DFT (PBEsol) run on ZrMoSi [Pnma, orthorhombic], ε_biax = +0.75% in the (001) plane finished: volume = 17 Å³ per atom
r2SCAN meta-GGA run on La₂Pt₄Al₃Si [P-4m2, tetragonal] finished: volume = 19 Å³ per atom
DFT (PBEsol) run on K2H4CoS2O10 [P-1] finished: volume = 12 Å³ per atom
DFT (PBEsol) run on Hf5Cd4Al [P4/mmm] finished: volume = 20 Å³ per atom
CHGNet 0.3.0 (machine-learned potential) run on LaNiO6Cl [P312] (remark: not the ground state) finished: volume = 12 Å³ per atom
r²SCAN+rVV10 run on Yb₂O₂S [P-3m1, trigonal], at a pressure of 3 GPa finished: volume = 15 Å³ per atom
MACE-MPA-0 (machine-learned potential) run on In₄SiO₈ [C2/m, monoclinic] finished: volume = 14 Å³ per atom
r2SCAN meta-GGA run on Ca₃SiO [Imma, orthorhombic], ε_[100] = -2%, uniaxial finished: volume = 21 Å³ per atom [experiment: unstrained Ca3SiO (Pnma): volume = 20.98 Å³/atom (diffraction)]
PET-OMAD-S (machine-learned potential) run on CaAg₂Ge₂ [I4/mmm, tetragonal], ε_biax = +4.5% in the (001) plane finished: volume = 21 Å³ per atom [experiment: unstrained CaAg2Ge2 (I4/mmm): volume = 20.49 Å³/atom (diffraction)]
r²SCAN+rVV10 run on Pt₄Cd₃Al [I4/mmm, tetragonal] finished: volume = 16 Å³ per atom
HSE06 hybrid DFT run on alpha-Mg₂C₃, ε_biax = +1% in the (001) plane finished: volume = 13 Å³ per atom
DFT (PBEsol) run on wurtzite CdSe, ε_[1-100] = +2.4%, uniaxial finished: volume = 28 Å³ per atom [experiment: unstrained CdSe (P63mc): volume = 28.05 Å³/atom (diffraction)]
HSE06+D3 run on C₈H₂I₄O₄ [C2/m, monoclinic], at a pressure of 4.5 GPa finished: volume = 15 Å³ per atom
r2SCAN meta-GGA run on TaNbV₂C₃ [R3m, rhombohedral] finished: volume = 11 Å³ per atom
r²SCAN+rVV10 run on B2 TiNi [Pm-3m, cubic] finished: volume = 13 Å³ per atom [experiment: TiNi (P21/m): volume = 13.69 Å³/atom (diffraction)]
DFT-LDA run on Sr₃Zn₄Si₂ [C2/m, monoclinic] finished: volume = 22 Å³ per atom